DFT results

AlOCl in Pmmn / r2SCAN+D3 / formation energy: -2.67 eV per atom [lab value: formation enthalpy -2.746 eV/atom (powder, 298 K, solution calorimetry)]